Computed values

[r2SCANh] cubic YbTe (Fm-3m, cubic): calculated smallest direct gap = 0.76 eV
[CAM-B3LYP] monoclinic SrSeO4 (P21/c, monoclinic), r²SCAN-relaxed geometry: calculated smallest direct gap = 9.18 eV
[HSE06, corrected for spin-orbit coupling] half-Heusler HfCoSb: calculated smallest direct gap = 2.46 eV
[B3LYP] rutile (TiO2), r²SCAN-relaxed geometry: calculated smallest direct gap = 3.66 eV [observed: smallest direct gap = 3.2 eV (rutile)]
[r2SCAN0] orthorhombic Pb2(VO)3(SeO3)5 (Pnma, orthorhombic): calculated smallest direct gap = 5.19 eV
[HSE06 with spin-orbit coupling] epsilon-TeI4, cell and ions relaxed in r2SCAN+rVV10: calculated smallest direct gap = 1.93 eV
[r2SCANh] sillenite Bi12SiO20, r²SCAN-relaxed geometry: calculated smallest direct gap = 3.89 eV
[r2SCAN] rock-salt SnTe (Fm-3m, cubic): calculated smallest direct gap = 0.15 eV [observed: band gap = 0.3 eV (rock-salt, 0 K, direct)]
[r2SCAN] orthorhombic Cs2CuCl4 (Pnma, orthorhombic): calculated smallest direct gap = 0.79 eV
[MS2] ZnO: calculated smallest direct gap = 0.75 eV [observed: band gap = 3.3 eV (298 K)]
[HSEsol] cubic perovskite SrGeO3: calculated smallest direct gap = 3.10 eV [observed: smallest direct gap = 3.5 eV (cubic perovskite)]
[PBE0] baghdadite (Ca3ZrSi2O9): calculated smallest direct gap = 7.30 eV
[revPBE+D3] scheelite-type EuWO4 (remark: D3 may have made this false): calculated smallest direct gap = 0.18 eV
[PBE0] Cs2ZnGe3Se8 (P212121), on the r2SCAN+rVV10 structure: calculated smallest direct gap = 3.01 eV [observed: band gap = 2.31 eV (orthorhombic)]
[B3LYP] monoclinic NiPS3 (C2/m, monoclinic) (remark: it relaxed far from the starting structure): calculated smallest direct gap = 3.19 eV [observed: band gap = 1.6 eV]
[r2SCANh] CoTiO3 (R-3): calculated smallest direct gap = 2.93 eV
[LC-ωPBE] orthorhombic InI (Cmcm, orthorhombic), cell and ions relaxed in r2SCAN+rVV10: calculated smallest direct gap = 5.47 eV
[QSGW with the vertex] forsterite (Mg2SiO4) (Pnma), on the r2SCAN structure: calculated smallest direct gap = 9.48 eV [observed: band gap = 8.8 eV (forsterite)]
[HISS] orthorhombic Li2CdGeS4 (Pmn21, orthorhombic), r²SCAN-relaxed geometry: calculated smallest direct gap = 3.98 eV [observed: optical gap = 3.1 eV (diffuse-reflectance spectroscopy)]
[HSEsol] α-Li2O: calculated smallest direct gap = 7.29 eV
[SCAN] monoclinic Na2ZnGe2S6 (Cc, monoclinic): calculated smallest direct gap = 2.67 eV [observed: band gap = 3.25 eV]
[G0W0@PBE] cubic vacancy-ordered double perovskite Rb2TeI6, cell and ions relaxed in r2SCAN+rVV10: calculated smallest direct gap = 2.51 eV
[r2SCAN+rVV10] HoFeO3 perovskite (remark: 4f levels left out): calculated smallest direct gap = 1.62 eV [observed: optical gap = 2.07 eV (taking the gap as direct, at room temperature, from a Tauc plot of absorbance, on a polycrystal)]
[PBE0] monticellite (CaMgSiO4): calculated smallest direct gap = 7.26 eV